Formula, Symmetry, Case, Functional, Result, experiment
TeS2, R-3m, +3.6% uniaxial strain along [11-20], rev-vdW-DF2, "ΔE vs. the undeformed cell 7.204 meV atom⁻¹; σ (uniaxial, tension positive) 2.503 GPa", -
IrAsTe, "Pmn2₁, orthorhombic", +2% biaxial strain in the (100) plane, HSE06, ΔE vs. the undeformed cell 14.76 meV atom⁻¹; average in-plane stress (tensile positive) 5.611 GPa, -
Pd-Ag-Zn compound Pd₂AgZn, "Fm3̄m, cubic", -, rVV10, V/N 15.8 Å3/atom, -
AlB2-type ZrB2, P6/mmm, -, rMS-RPBEl, V/N 10.3 Å3/atom, volume 10.18 Å³/atom (diffraction)
RbKPtC₂ (rubidium potassium platinum carbide), "P3m1, trigonal", -, PBEsol, lowest zone-centre optic mode frequency (negative when imaginary) 42.40 cm^-1, -
In₃Al₂P₃N₂, "R3m, rhombohedral", -, r2SCAN, calculated E_gap 0.00 eV, -
Pb₃GeSi₆, "R3m, rhombohedral", -, r2SCAN, lowest zone-centre optic mode frequency (negative when imaginary) 29.69 cm^-1, -
TiVGe2Si2, F222, on the lattice of TiNbGe2Si2, r2SCAN+SOC, electronic density of states near the Fermi level (within about 0.2 eV) 0.378 states/eV per atom, -
Ru₂GaP (ruthenium gallium phosphide), "P4/mmm, tetragonal", -, vdW-DF2, elastic stiffness constant C13 101.0 GPa; elastic stiffness constant C33 266.0 GPa; elastic stiffness constant C44 25.96 GPa; Poisson's ratio ν_H in the Hill approximation 0.369; polycrystalline P-wave velocity 5.075 km/s; transverse wave speed c_T in a polycrystalline solid 2.313 km/s, -
Ga₄AlN₂P₃, "R3m, rhombohedral", -, r2SCAN, lattice constant a 3.600 angstrom; lattice constant c 44.19 angstrom; D_calc 4.287 g/cm³; mean nearest-neighbour distance 2.107 angstrom, -
SbScSe₂Te, "Cm, monoclinic", -, HSE12, calculated E_g^dir 1.575 eV, -
SnPtS₃Se, "Cm, monoclinic", -, r2SCAN+rVV10, lowest zone-centre optic mode frequency (negative when imaginary) 93.37 cm^-1, -